DFT results

Formula  Symmetry  Case  experiment  Functional  Volume [Å3/atom]
triclinic CaGe$_{2}$O$_{5}$  P$\bar{1}$, no. 2  under 12 GPa  CaGe2O5 (P-1) at ambient pressure: volume 11.35 Å³/atom (diffraction)  DFT-PBEsol  10.6